tantalum ruthenium silicide (TaRu5Si4) (space group P4/mmm, tetragonal), ε_biax = +1.5% in the (110) plane | PBEsol (remark: without LO-TO splitting) | top zone-centre optical mode: 446 cm⁻¹
LiMgLaPd2 intermetallic (space group I-4m2, tetragonal) | HSE06 (remark: without LO-TO splitting) | top zone-centre optical mode: 370 cm⁻¹
Cd2Al2S2Se3 (space group P-3m1, trigonal), lattice fixed to that of Mg2Al2S2Se3 | r2SCAN+D3(BJ) (remark: without LO-TO splitting) | top zone-centre optical mode: 592 cm⁻¹
3R graphite (carbon) | GFN1-xTB (tight binding) (remark: without LO-TO splitting) | top zone-centre optical mode: 1501 cm⁻¹; vs expt.: C (diamond, Fd-3m): highest zone-centre phonon = 1332 cm⁻¹ (single crystal, T2g, Raman)
stannite copper zinc germanium sulfide (space group I-42m, tetragonal), +2.4% strain applied along the [001] axis | MACE-MPA-0+D3(BJ) (machine-learned potential) (remark: without LO-TO splitting) | top zone-centre optical mode: 353 cm⁻¹
TaRhCu2 intermetallic (space group I4/mmm, tetragonal) | PBEsol (remark: without LO-TO splitting) | top zone-centre optical mode: 238 cm⁻¹
Sn2ScSbS5 (space group R3m) | r2SCAN+rVV10 (remark: without LO-TO splitting) | top zone-centre optical mode: 344 cm⁻¹
CaCu4Sn intermetallic (space group F-43m, cubic) | r²SCAN (remark: without LO-TO splitting) | top zone-centre optical mode: 255 cm⁻¹
1T-niobium ditelluride, +1.5% strain applied along the [11-20] axis | rVV10 (remark: without LO-TO splitting) | top zone-centre optical mode: 241 cm⁻¹; vs expt.: unstrained NbTe2 (monoclinic distorted 1T, C2/m): highest zone-centre phonon = 254.1 cm⁻¹ (Raman spectroscopy)
Pb3Sn2Se4Te (space group R3m, rhombohedral), sheared by +6.75% between the [0001] and [1-100] axes | PBEsol (remark: without LO-TO splitting) | top zone-centre optical mode: 162 cm⁻¹
magnesium yttrium carbide (MgY3C) (space group Pm-3m, cubic) | MACE-MPA-0 (machine-learned potential) (remark: without LO-TO splitting) | top zone-centre optical mode: 218 cm⁻¹
InGaAl4P2Bi4 (space group Cm, monoclinic) | r²SCAN (remark: without LO-TO splitting) | top zone-centre optical mode: 420 cm⁻¹
SrO2 (space group Immm) | PBEsol (remark: without LO-TO splitting) | top zone-centre optical mode: 890 cm⁻¹; vs expt.: SrO2 (I4/mmm): highest zone-centre phonon = 865 cm⁻¹ (powder, Raman)
NbPd2Al intermetallic (space group P4/mmm, tetragonal) | SevenNet-0 (machine-learned potential) (remark: without LO-TO splitting) | top zone-centre optical mode: 194 cm⁻¹
Cu2Al3 intermetallic (space group P-3m1, trigonal), sheared by +2.4% between the [11-20] and [0001] axes | HSE06 (remark: without LO-TO splitting) | top zone-centre optical mode: 348 cm⁻¹
calcium magnesium selenide (CaMgSe2) (space group P4/mmm, tetragonal) | MACE-MPA-0 (machine-learned potential) (remark: without LO-TO splitting) | top zone-centre optical mode: 217 cm⁻¹
cubic perovskite CsMgCl3 (space group Pm-3m) | r²SCAN (remark: without LO-TO splitting) | top zone-centre optical mode: 232 cm⁻¹
AlScN2 (space group C2/m) | PBEsol (remark: without LO-TO splitting) | top zone-centre optical mode: 760 cm⁻¹
rhodium aluminum iodide (RhAlI6) (space group C2, monoclinic) | LDA (remark: without LO-TO splitting) | top zone-centre optical mode: 272 cm⁻¹
Mo3Co3Al2 intermetallic (space group R32, rhombohedral), pressurized to 8 GPa | r²SCAN (remark: without LO-TO splitting) | top zone-centre optical mode: 360 cm⁻¹
Ca2SnGeSe4 (space group P2/m) | HSE06 (remark: without LO-TO splitting) | top zone-centre optical mode: 219 cm⁻¹
Ba2CaSnTe4 (space group P2/m) | PET-OMat-S (machine-learned potential) (remark: without LO-TO splitting) | top zone-centre optical mode: 160 cm⁻¹
Mo2IrNi intermetallic (space group Cmmm, orthorhombic) | PBEsol (remark: without LO-TO splitting) | top zone-centre optical mode: 233 cm⁻¹
Ti4Pt3Cu intermetallic (space group Pmmm, orthorhombic) | PBEsol (remark: without LO-TO splitting) | top zone-centre optical mode: 298 cm⁻¹